Cs2GeSnCl6 (space group P4/mmm); PET-OMAD-S (machine-learned potential); arithmetic mean of the Voigt and Reuss shear moduli: 12.69 GPa; polycrystalline Young's modulus (Hill): 32.88 GPa; second-order elastic constant C11: 60.31 GPa; second-order elastic constant C12: 9.64 GPa; second-order elastic constant C13: 10.11 GPa; second-order elastic constant C33: 60.24 GPa
Ni3Pd (space group Pmmn, No. 59); DFT (PBEsol); electronic density of states near the Fermi level (within about 0.2 eV): 2.053 states/eV per atom; spin polarization P close to the Fermi level: -82.36 %; maximum spin magnetic moment on a single atom: 0.719 μ_B
W2PtAl5 (space group P4/mmm, No. 123); MACE-MPA-0 (machine-learned potential); formation energy from the elements: -0.2 eV per atom
Ba2SbVO6 (space group P4/mmm, No. 123), ferromagnetic; DFT (PBE); lattice parameter a: 4.092 angstrom; lattice constant c: 8.306 angstrom; D_calc: 6.486 g/cc; average distance from each atom to its closest neighbor: 2.201 angstrom
WTiO4 (space group Cmmm, No. 65), shear strain of +3% between the [010] and [100] directions; PET-OMat-S (machine-learned potential) (remark: doubtful: it relaxed to a cell whose proportions differ from the given one's by over 8%); energy relative to the unstrained structure: 1.264 meV/atom; shear stress: 1.148 GPa
wurtzite ZnS; DFT-LDA; second-order elastic constant C33: 155.8 GPa; second-order elastic constant C44: 28.89 GPa [measured: C33 = 140.8 GPa, C44 = 28.6 GPa]
ZrSi5C5Sn (space group P3m1, No. 156); DFT (PBE) (remark: doubtful: it includes the strain energy of another functional's geometry); formation energy from the elements: 0.2 eV per atom
MoReTe4 (space group P-6m2, No. 187); r2SCAN meta-GGA; electronic density of states near the Fermi level (within about 0.2 eV): 0.316 states/eV per atom; spin polarization P close to the Fermi level: 78.34 %; maximum spin magnetic moment on a single atom: 0.901 μ_B
c-BP, under biaxial strain of +1.2% in the (110) plane; PBE0; calculated electronic band gap: 2.5 eV [measured: unstrained BP (F-43m): band gap = 2.0 eV (298 K)]
W2Mo3N5 (space group P-6m2), -0.8% biaxial strain in the (0001) plane; PET-MAD-S 1.6 (machine-learned potential); volume: 10 Å^3/atom
SnO (space group Pmn2_1, No. 31), under biaxial strain of +0.5% in the (010) plane; PBE+D3(BJ); first-shell O bond distance (max.): 2.170 angstrom; out-of-plane strain normal to (010): -0.209 %
cubic LaFeO3 (space group Pm-3m, No. 221), external pressure of 5 GPa; DFT (PBE); electronic density of states near the Fermi level (within about 0.2 eV): 0.496 states/eV per atom; spin polarization P close to the Fermi level: -63.65 %
ordered Ti0.75Zr0.25O2 (space group P-4m2, No. 115); DFT (PBEsol); D_calc: 5.029 g/cc; average distance from each atom to its closest neighbor: 1.933 angstrom; lattice parameter a: 3.417 angstrom; lattice constant c: 10.26 angstrom; mean distance between the titanium site and the 4 closest atoms: 1.915 angstrom
ordered Sn0.25Ge0.25Si0.5P (space group I-4, No. 82); PET-OMat-S (machine-learned potential); volume: 21 Å^3/atom
NaLiW2O4 (space group C2/m), +4.5% uniaxial strain along [010]; DFT (PBEsol); first-shell W bond distance (max.): 2.166 angstrom; mean transverse strain ε_trans: -1.057 %
Pt3NiGe2Si2 (space group Pm, No. 6); DFT (PBEsol); lattice parameter a: 5.474 angstrom; b-axis lattice constant: 3.595 angstrom; lattice constant c: 6.036 angstrom; D_calc: 11.82 g/cc; average distance from each atom to its closest neighbor: 2.403 angstrom; conventional unit-cell parameter β: 90.10 degrees
L12 Mg3In (space group Pm-3m); r2SCAN+rVV10; calculated electronic band gap: 0.0 eV [measured: band gap = 0 eV (AuCu3 type, a metal, no gap)]
ScGa2AlO6 (space group Cm, No. 8), external pressure of 10 GPa; HSE06 hybrid DFT; calculated electronic band gap: 5.1 eV
ScBN2 (space group P-62m), on the lattice of AlBN2; r2SCAN+rVV10; average distance from each atom to its closest neighbor: 1.518 angstrom; mean distance between the scandium site and the 3 closest atoms: 1.881 angstrom
CrNbTe4, isolated sheet, +2% equibiaxial in-plane strain; DFT (PBE); average distance from each atom to its closest neighbor: 2.746 angstrom; thickness t measured between outermost atomic centres: 3.523 angstrom; shortest center-to-vertex distance in the Cr coordination polyhedron: 2.733 angstrom; first-shell Cr bond distance (max.): 2.735 angstrom
Ga2AlAs2Sb (space group P3m1); TPSS; volume: 25 Å^3/atom
NaI (space group Fm-3m, No. 225); DFT-LDA; compression modulus: 21 GPa [measured: bulk modulus = 15.1 GPa (piston volume)]
ordered GeS0.5Se0.25Te0.25 (space group Pm, No. 6), Pm configuration, 67% heteroatomic pairs; rev-vdW-DF2; E − E(Pm order, 22% unlike pairs): -0.534 meV/atom
ordered Na0.25Li0.75Ta0.5Nb0.5O3 (space group Cm, No. 8), under biaxial strain of +1.5% in the (001) plane; DFT (PBE); first-shell O bond distance (max.): 2.486 angstrom; out-of-plane strain normal to (001): -1.075 %
Ca2WMoO8 (space group C2), -2.4% uniaxial strain along [010]; optB88-vdW (remark: doubtful); electron band mass: 4.65 m₀
PtCu2 (space group C2/m, No. 12), in the unit cell of PtNi2; DFT-LDA; calculated electronic band gap: 0.0 eV
FeSi-type OsSi; B3LYP; calculated electronic band gap: 1.5 eV [measured: band gap = 0.34 eV (cubic)]
Pt4Pd3NiSi8 (space group Pm); DFT (PBEsol); electronic density of states near the Fermi level (within about 0.4 eV): 0.260 states/eV per atom
ordered W0.5Mo0.5VO5, isolated sheet, +1% equibiaxial in-plane strain; DFT (PBE); maximum spin magnetic moment on a single atom: 0.891 μ_B; energy relative to the unstrained structure: 0.241 meV/atom; average in-plane stress σ_2D (+ tensile, − compressive): 0.251 N/m
TiTa (space group Pm-3m, No. 221); WC; calculated electronic band gap: 0.0 eV
Ru2RhCo (space group Pmm2, No. 25), under biaxial strain of +2% in the (001) plane; DFT (PBEsol); net spin moment: 0.0 μB/atom
YLaAl2O6 (space group P-3m1, No. 164); DFT (PBE); directional harmonic mean hole mass ⟨1/m_h*⟩⁻¹: 1.753 m₀